Calculated properties

Q: What does r2SCAN+D4 give for SrCu2Se2 (strontium copper selenide) (I4/mmm, tetragonal) (remark: doubtful: it includes the strain energy of another functional's geometry)?
A: The formation energy is -0.95 eV per atom.

Q: What does DFT-PBEsol give for La2CF2 (P-3m1)?
A: The formation energy is -2.32 eV per atom.

Task: estimate the DFT-r2SCAN result for Ba2AuP (barium gold phosphide) (Fm-3m, cubic).
Answer: formation energy -1.06 eV per atom

Task: estimate the DFT-PBEsol result for In4BAs5 (Imm2, orthorhombic).
Answer: formation energy -0.03 eV per atom

Q: What does DFT (LDA) give for Ti2W2C3 (titanium tungsten carbide) (Imm2, orthorhombic) (remark: doubtful: it includes the strain energy of another functional's geometry)?
A: The formation energy is -0.50 eV per atom.

Task: estimate the MS2 result for Ge3SeTe2 (C2/c, monoclinic) (remark: doubtful: it includes the strain energy of another functional's geometry).
Answer: formation energy -0.10 eV per atom

In experiments on VGaCo2 (Fm-3m), the formation enthalpy is -113.6 kJ/mol (powder, 298 K, high-temperature direct synthesis calorimetry).
Task: estimate the DFT-PBEsol result for VGaCo2 intermetallic (P4/mmm, tetragonal).
Answer: formation energy -0.23 eV per atom

Task: estimate the DFT-HSE06 result for GaAl3P2Bi2 (R3m).
Answer: formation energy -0.21 eV per atom